Crystal & Space group & Case & Theory & Remark & Cell volume per atom [Å^3/atom] & lab value \\
\hline
hexagonal NiSe & - & - & DFT (LDA) & - & 14.3 & volume = 15.51 Å³/atom (diffraction) \\
magnesium carbide Mg$_{2}$C & Fm$\bar{3}$m, no. 225 & - & r²SCAN+rVV10 & - & 13.2 & - \\
cubic K3Bi & Fm-3m & at 1 GPa & DFT-PBEsol & - & 36.6 & K3Bi (P63/mmc) at ambient pressure: volume = 45.17 Å³/atom (diffraction) \\
rock-salt PbS & - & at 3 GPa & DFT (LDA) & - & 23.8 & PbS (Fm-3m) at ambient pressure: volume = 26.06 Å³/atom (250 K, diffraction) \\
CsCl-type CsI & - & - & AM05 & - & 48.2 & volume = 47.62 Å³/atom (diffraction) \\
NaSbF$_{6}$ & Fm$\bar{3}$m, no. 225 & at 5 GPa & DFT-PBE & - & 17.0 & NaSbF6 (Fm-3m) at ambient pressure: volume = 17.13 Å³/atom (diffraction) \\
ordered CdS$_{0.5}$Te$_{0.5}$ & P$\bar{4}$m2, no. 115 & - & PET-MAD-S 1.6 (machine-learned potential) & - & 30.0 & - \\
calcium magnesium sulfide CaMgS$_{2}$ & P4/mmm, no. 123 & - & DFT-PBEsol & - & 20.1 & - \\
lanthanum gold germanide LaAuGe & P6$_{3}$mc, no. 186 & +1.5% biaxial strain in the (0001) plane & PET-MAD-S 1.6 (machine-learned potential) & - & 24.2 & unstrained LaAuGe (P63mc): volume = 23.45 Å³/atom (diffraction) \\
TiTa2C3 & P-3m1 & - & PET-OMat-S (machine-learned potential) & - & 10.9 & - \\
ordered In$_{0.75}$Ga$_{0.25}$P & P$\bar{4}$3m, no. 215 & - & DFT (LDA) & - & 23.3 & - \\
sphalerite-type CdSe & - & +0.8% biaxial strain in the (001) plane & Stillinger-Weber (force field) & - & 27.9 & unstrained CdSe (P63mc): volume = 28.05 Å³/atom (diffraction) \\
yttrium gallium nitride YGaN$_{2}$ & P$\bar{4}$m2, no. 115 & - & optB88-vdW & - & 15.0 & - \\
barium magnesium sulfide Ba$_{3}$MgS$_{4}$ & Pm$\bar{3}$m, no. 221 & - & DFT-PBE & - & 30.5 & - \\
niningerite (MgS) & - & +1.5% uniaxial strain along [110] & DFT-r2SCAN & - & 17.7 & unstrained MgS (Fm-3m): volume = 17.61 Å³/atom (diffraction) \\
Al$_{2}$BAs$_{3}$ & I$\bar{4}$m2, no. 119 & - & DFT-PBEsol & doubtful & 19.7 & - \\
rock-salt PbSe & Fm-3m & at 6 GPa & r²SCAN+rVV10 & - & 26.5 & PbSe (Fm-3m) at ambient pressure: volume = 28.45 Å³/atom (120 K, diffraction) \\
antifluorite Li$_{2}$S & Fm$\bar{3}$m, no. 225 & -3% uniaxial strain along [111] & PET-OMAD-S (machine-learned potential) & - & 14.8 & unstrained Li2S (Fm-3m): volume = 15.62 Å³/atom (diffraction) \\
L11 PtAg & R$\bar{3}$m, no. 166 & - & DFT-r2SCAN & - & 16.0 & - \\
LuTl3 & Pm-3m & - & DFT (LDA) & - & 23.8 & volume = 24.94 Å³/atom (diffraction) \\
zinc-blende HgS & - & at 3 GPa & SevenNet-0 (machine-learned potential) & - & 25.6 & HgS (F-43m) at ambient pressure: volume = 25.05 Å³/atom (diffraction) \\
cubic K$_{3}$Sb & - & - & RPBE & - & 41.9 & volume = 38.29 Å³/atom (diffraction) \\
rock-salt BaSe & Fm-3m & -0.5% uniaxial strain along [110] & PET-MAD-S 1.6 (machine-learned potential) & - & 36.5 & unstrained BaSe (Fm-3m): volume = 35.94 Å³/atom (diffraction) \\
alpha-NiS & P63/mmc & - & DFT-r2SCAN & - & 13.2 & volume = 13.60 Å³/atom (diffraction) \\